With DFT-HSE06, we obtain for NaCl-type lutetium nitride a maximum phonon frequency ω_max at Γ (HSE06, no NAC) of 224 cm⁻¹, an integrated molar absorption coefficient of the strongest IR line at the HSE06 level of 3786 km/mol per formula unit, a volume-normalized sum of all IR mode intensities calculated with HSE06 of 140.72 km/mol per Å³, a strongest IR line intensity normalized to the sum of all IR intensities, calculated with HSE06 of 100 % and a strongest IR-active phonon frequency from the HSE06 hybrid functional of 224 cm⁻¹. In experiments on LuN (Fm-3m), the highest zone-centre phonon is 273 cm⁻¹ (film, far-infrared FTIR).

Calculations on CuPrRaS3 (Cmcm, orthorhombic) with DFT-HSE06 yield a maximum phonon frequency ω_max at Γ (HSE06, no NAC) of 314 cm⁻¹, an integrated molar absorption coefficient of the strongest IR line at the HSE06 level of 696 km/mol per formula unit, a volume-normalized sum of all IR mode intensities calculated with HSE06 of 14.25 km/mol per Å³, a strongest IR line intensity normalized to the sum of all IR intensities, calculated with HSE06 of 32 % and a strongest IR-active phonon frequency from the HSE06 hybrid functional of 166 cm⁻¹.

Calculations on K5Ni2O4F (P4/ncc) with DFT-HSE06 yield a maximum phonon frequency ω_max at Γ (HSE06, no NAC) of 898 cm⁻¹, a dS/dΩ of the strongest Raman line with ω > 50 cm⁻¹ (HSE06) of 56.6 10⁻⁹ per cm and steradian, a total Raman scattering efficiency above 50 cm⁻¹ (HSE06, LO modes excluded) of 213.2 10⁻⁹ per cm and steradian, an area of the dominant Raman line normalised to that of the whole spectrum, from the HSE06 hybrid functional of 27 % and a HSE06 Raman shift of the most intense line of 745 cm⁻¹.

Calculations on La2BaGeSe2 (P-3m1, trigonal) with DFT-HSE06 yield a maximum phonon frequency ω_max at Γ (HSE06, no NAC) of 185 cm⁻¹, an integrated molar absorption coefficient of the strongest IR line at the HSE06 level of 2539 km/mol per formula unit, a volume-normalized sum of all IR mode intensities calculated with HSE06 of 18.86 km/mol per Å³, a strongest IR line intensity normalized to the sum of all IR intensities, calculated with HSE06 of 70 % and a strongest IR-active phonon frequency from the HSE06 hybrid functional of 104 cm⁻¹.